Computed values

compound & space group & method & mean atomic volume [Å³ per atom] & observed \\
\hline
Ag2Cl5Cs2K & Immm, no. 71 & r2SCAN+rVV10 & 31.3 & - \\
CCl3I6 & Cm, no. 8 & r2SCAN+D4 & 37.6 & - \\
sodium orthostannate (Na4SnO4) & P-43m, no. 215 & r²SCAN & 14.3 & Na4SnO4 (P-1): volume = 15.05 Å³/atom (293 K, diffraction) \\
CdLi2Mg & F-43m, no. 216 & r²SCAN & 19.2 & - \\
CmBO3 & P21/m & HSE06 & 12.1 & - \\
Cs2Hg3Li2S5 & Cm, no. 8 & r2SCAN+rVV10 & 26.1 & - \\
CsF4Ir & P4/mbm, no. 127 & r2SCAN+rVV10 & 16.4 & - \\
lithium perchlorate (LiClO4) & P-1, no. 2 & r2SCAN+rVV10 & 12.0 & LiClO4 (Pnma): volume = 12.05 Å³/atom (diffraction) \\